First-principles data

Task: estimate the HSE06 result for hexagonal W₄TiN₅ (P-6m2).
Answer: computed band gap E_g 0.00 eV

Task: estimate the BLYP result for orthorhombic Ba₂La₂NaAgS₆ (Amm2).
Answer: computed band gap E_g 2.06 eV

As measured, ZrO2 (P21/c) has a band gap of 5.5 eV.
Task: estimate the r2SCAN+D3(BJ) result for orthorhombic-II ZrO₂.
Answer: computed band gap E_g 3.43 eV

Task: estimate the PBEsol result for orthorhombic ordered Hg₀.₅Cd₀.₅Se₀.₂₅Te₀.₇₅ (Amm2).
Answer: computed band gap E_g 0.00 eV

Q: What does GW (G0W0@r2SCAN) give for rhombohedral LiSc₂NbO₆ (R3)?
A: The computed band gap E_g is 5.81 eV.

Task: estimate the B3LYP result for tetragonal ordered GaAs₀.₂₅P₀.₂₅Sb₀.₅ (I-4) (+1.5% uniaxial strain along [100]).
Answer: computed band gap E_g 0.88 eV

Q: What does PBEsol give for cubic LiAg₂Ge (Fm-3m)?
A: The computed band gap E_g is 0.00 eV.

Q: What does HSE06 give for monoclinic VAu₅ (P2/m) (+1.5% biaxial strain in the (001) plane)?
A: The computed band gap E_g is 0.00 eV.

Q: What does PBEsol give for orthorhombic Ti₂CuAl₅ (Cmmm)?
A: The computed band gap E_g is 0.00 eV.

Measurements on NaBiS2 (alloy, Fm-3m) find a band gap of 1.4 eV (nanostructure, optical absorption).
Q: What does DD-r2SCANH+SOC give for NaBiS2 (R-3m)?
A: The computed band gap E_g is 1.75 eV.

Q: What does PBEsol give for rhombohedral WVC₂ (R-3m)?
A: The computed band gap E_g is 0.00 eV.

Q: What does PBEsol give for tetragonal Sr₄As₂N (I4/mmm) (on the lattice of Sr4Au2N)?
A: The computed band gap E_g is 0.00 eV.

As measured, CuBiS2 (Pnma) has a band gap of 1.65 eV.
Q: What does HSE06 give for orthorhombic CuBiS₂ (Pnma)?
A: The computed band gap E_g is 1.34 eV.

Task: estimate the SCAN result for trigonal InAl₅P₄Sb₂ (P3m1).
Answer: computed band gap E_g 0.00 eV

Task: estimate the PBEsol result for rhombohedral LaBiAl₂O₆ (R3) (+2% biaxial strain in the (0001) plane).
Answer: computed band gap E_g 3.07 eV

Q: What does PBEsol give for orthorhombic GaHBr (Immm)?
A: The computed band gap E_g is 2.06 eV.

Task: estimate the HSE06 result for tetragonal ZrCu₂Si₂ (I4/mmm).
Answer: computed band gap E_g 0.00 eV

When Cu2CdGeS4 (orthorhombic, Pmn21) is measured, the band gap is 2.05 eV.
Q: What does PBE0 give for Cu2CdGeS4 (I-42m)?
A: The computed band gap E_g is 2.25 eV.

Task: estimate the SCAN result for tetragonal Cu₂AgVTe₄ (P-42m).
Answer: computed band gap E_g 0.62 eV

Task: estimate the sX-LDA result for rhombohedral ordered In₀.₄Ga₀.₄Al₀.₂Sb (R3m).
Answer: computed band gap E_g 0.00 eV

Q: What does PBEsol give for hexagonal GdIr (P6₃/mmc)?
A: The computed band gap E_g is 0.00 eV.

Task: estimate the HSE06 result for SrCa3Hg8 (Cm) (remark: doubtful).
Answer: computed band gap E_g 0.00 eV

Q: What does evGW0@r2SCAN give for monoclinic SrY₂Te₄ (P2/m)?
A: The computed band gap E_g is 1.89 eV.

Q: What does r2SCAN-L give for monoclinic Ba₂HgO₂Cl₂ (C2/m)?
A: The computed band gap E_g is 3.51 eV.

Task: estimate the HSE06 result for trigonal ordered Ba₀.₅Sr₀.₅SO₄ (P-3m1).
Answer: computed band gap E_g 6.80 eV

Q: What does r²SCAN give for rhombohedral ordered In₀.₃₇₅Ga₀.₆₂₅P₀.₂₅As₀.₇₅ (R3m) (at 3 GPa)?
A: The computed band gap E_g is 0.49 eV.

Q: What does HISS give for hexagonal Ir₂Te (P6₃/mmc)?
A: The computed band gap E_g is 0.00 eV.

Q: What does HSE06 give for trigonal TiMnTe₄ (P-3m1) (at 1.5 GPa)?
A: The computed band gap E_g is 0.00 eV.

Task: estimate the r²SCAN result for monoclinic WTi₂C₃ (Cm).
Answer: computed band gap E_g 0.00 eV

Task: estimate the PBEsol result for orthorhombic Ba₄PBr₅ (Immm).
Answer: computed band gap E_g 1.46 eV

Task: estimate the HSE06 result for trigonal YScGaN₃ (P3m1) (+0.5% uniaxial strain along [1-100]).
Answer: computed band gap E_g 1.82 eV

Task: estimate the HSE06 result for tetragonal TiRh₂Ge₂ (I4/mmm) (+2% biaxial strain in the (001) plane).
Answer: computed band gap E_g 0.00 eV